DFT results

hexagonal Mn$_3$Ge (space group No. 194) was studied in PBE, where its ΔH$_f$ equals -0.1 eV per atom.
K3Cu3Th2S7 (space group Cmcm) was studied in r2SCAN+rVV10, corrected for spin-orbit coupling, where its ΔH$_f$ equals -1.5 eV per atom.
Within vdW-DF2, O'3-sodium nickelate (space group No. 12) is found to have a ΔH$_f$ of -1.4 eV per atom.
Ni$_{31}$Si$_{12}$ (nickel silicide) (space group No. 150) was studied in rev-vdW-DF2, where its ΔH$_f$ equals -0.5 eV per atom. In experiments on it, the formation enthalpy is -1850 kJ/mol.
zincblende cadmium(II) sulfide (space group No. 216) was studied in r2SCAN+rVV10, where its ΔH$_f$ equals -0.8 eV per atom. Measurements on it find a formation enthalpy of -148 kJ/mol (give or take 0.022, at 298 K, by oxide melt solution calorimetry).
matlockite-type lead bromofluoride was studied in MS2, where its ΔH$_f$ equals -1.6 eV per atom.
Within r2SCAN+rVV10, lutetium nickel borocarbide (space group No. 139) is found to have a ΔH$_f$ of -0.6 eV per atom.
Within r2SCAN-L, rocksalt neodymium mononitride is found to have a ΔH$_f$ of -1.5 eV per atom. As measured, NdN (Fm-3m) has a formation enthalpy of -327 kJ/mol, or -1.69 eV/atom (rock salt).
niobium tin carbide MAX phase was studied in PBE, where its ΔH$_f$ equals -0.5 eV per atom.
half-Heusler titanium nickel tin was studied in optB88-vdW, where its ΔH$_f$ equals -0.6 eV per atom.
Within RPBE, YAu2 (space group I4/mmm) is found to have a ΔH$_f$ of -0.9 eV per atom. In experiments on YAu2 (I4/mmm), the formation enthalpy is -253.8 kJ/mol (high-temperature direct synthesis calorimetry).
Within RPBE, osmium diselenide (space group No. 205) is found to have a ΔH$_f$ of -0.1 eV per atom. As measured, it has a formation enthalpy of -120.1 kJ/mol, or -0.4149 eV/atom (298.15 K).